First-principles data

We ran TASK on SnSb3 (R-3m) (uniaxial strain ∥ [11-20]: +2%) and found that its electronic DOS in a window of about ±0.2 eV centered on the Fermi energy is 0.251 states/eV per atom.

When GaNiInF6 (P312) is calculated with HISS, the calculated band gap is 5.1 eV.

We ran DFT (PBEsol) on HgCu2GeSeTe3 (Cm) and found that its mean distance between the selenium site and the 3 closest atoms is 2.408 Å.

When Pd4RuSc5 (P4/mmm) is calculated with r2SCAN meta-GGA, the electronic DOS in a window of about ±0.2 eV centered on the Fermi energy is 0.483 states/eV per atom, the shear modulus (VRH average) is 49.05 GPa, the modulus of elasticity (Hill average) is 130.3 GPa, the single-crystal elastic constant C11 is 201.4 GPa, the single-crystal elastic constant C12 is 87.50 GPa and the single-crystal elastic constant C13 is 93.61 GPa.

When D024 Pd3Zr is calculated with r2SCAN meta-GGA, the volume per atom is 16 Å^3/atom. Experiment gives Pd3Zr (P63/mmc) a volume of 15.74 Å³/atom (diffraction).

When CoNb2Sb (P21/m) is calculated with HSE06 hybrid DFT, the calculated band gap is 0.0 eV.

When GaBiAg2Se4 (P1) (ordered, space group P1) is calculated with WC (remark: doubtful: it includes the strain energy of another functional's geometry), the enthalpy of formation is -0.3 eV atom⁻¹.

When VSeS (Pm) is calculated with r²SCAN+D3(BJ), the electronic DOS in a window of about ±0.4 eV centered on the Fermi energy is 0.414 states/eV per atom, the spin polarization near the Fermi level is 20.73 % and the highest spin moment of any atom is 1.144 Bohr magnetons.

When ReMoP2 (P63/mmc) is calculated with HSE06 hybrid DFT (remark: without LO-TO splitting), the highest Γ-point phonon frequency is 453 cm^-1.

We ran r²SCAN+rVV10 on Pb3O4 (Pbam) and found that its harmonic average of the effective mass of holes over crystal directions is 0.447 m₀.

We ran r2SCAN meta-GGA on MgSc2Zr (P4/mmm) and found that its enthalpy of formation is -0.1 eV atom⁻¹.

When wurtzite MgS (P63mc) (input structure: wurtzite (B4)) is calculated with PET-OMAD-S (machine-learned potential), the shear modulus (VRH average) is 15.41 GPa, the modulus of elasticity (Hill average) is 42.33 GPa, the single-crystal elastic constant C11 is 78.73 GPa, the single-crystal elastic constant C12 is 48.26 GPa, the single-crystal elastic constant C13 is 44.78 GPa and the single-crystal elastic constant C33 is 69.56 GPa.